DFT results

| Formula | Space group | System | Theory | Result | lab value |
|---|---|---|---|---|---|
| YScIn2N4 | R-3m | - | DFT (r2SCAN) | calculated minimum vertical band gap 2.374 eV | - |
| Cu2ScAlSe4 | I-42m | +1% (001) biaxial strain | hybrid DFT (HSE06) | calculated minimum vertical band gap 2.423 eV; E_strain 1.010 meV/atom; average in-plane stress (σ_xx + σ_yy)/2 (tensile > 0) 0.692 GPa | - |
| W2Pt | I4/mcm | - | hybrid DFT (HSE06) | calculated electronic band gap 0.0 eV | - |
| half-Heusler YPtSb | - | - | PET-OMAD-S (machine-learned potential) | VRH Poisson's ratio 0.285; polycrystalline longitudinal sound velocity 4.252 km/s; v_t (polycrystal) 2.332 km/s; Debye temperature derived from elastic moduli 271.3 K | longitudinal speed of sound 4.409 km/s (polycrystal, 92.4% dense, ultrasonic pulse echo), transverse speed of sound 2.512 km/s (polycrystal, 92.4% dense, ultrasonic pulse echo), Debye temperature 283 K (polycrystal, 92.4% dense, from elastic constants, from ultrasonic pulse-echo speeds of sound) |
| WTi2Al | P42/mmc | in the unit cell of WMo2Al | DFT (r2SCAN) | mean nearest-neighbour (NN) spacing 2.524 Å; mean distance between the titanium site and the 14 closest atoms 2.883 Å | - |
| Zn4SnTe5 | I4/mmm | - | DFT (r2SCAN) | enthalpy of formation -0.2 eV/atom | - |
| Cd4Zn2Al | I4/mmm | - | DFT (PBEsol) | incompressibility 57 GPa | - |
| SbBP2 | P3m1 | - | DFT (r2SCAN) | enthalpy of formation 0.2 eV/atom | - |